Computed values

Compound, Space group, Case, experiment, Functional, Remark, Highest optical phonon frequency at Γ [cm^-1]
CsCl-type TiRu, -, -1.6% (110) biaxial strain, -, SevenNet-l3i5 (machine-learned potential), without LO-TO splitting, 182
ScInGaN3 (scandium indium gallium nitride), #156, "uniaxial [1-100] strain of +2.25%, laterally clamped", -, DFT (PBE), without LO-TO splitting, 628
2H-SnS2, #164, "+3% (0001) biaxial strain, out-of-plane dimension fixed", "unstrained SnS2 (P-3m1): highest zone-centre phonon = 339 cm⁻¹ (single crystal, room-temperature far-infrared reflectivity)", PBE+D3(BJ), without LO-TO splitting, 315
K4HF3, #123, -, -, DFT (PBEsol), without LO-TO splitting, 716
ordered HgSe0.75S0.25, #215, -, -, PET-OMat-S (machine-learned potential), without LO-TO splitting, 213
Al2PSb, R3m, -, -, PET-MAD-S 1.6 (machine-learned potential), without LO-TO splitting, 411
Sc2ZnSi (scandium zinc silicide), #123, -, -, SevenNet-l3i5 (machine-learned potential), without LO-TO splitting, 255
ZnTe (zinc telluride), #180, -, "ZnTe (zinc blende, F-43m): highest zone-centre phonon = 177 cm⁻¹ (single crystal, 300 K, off-resonance Raman)", DFT (PBEsol), without LO-TO splitting, 202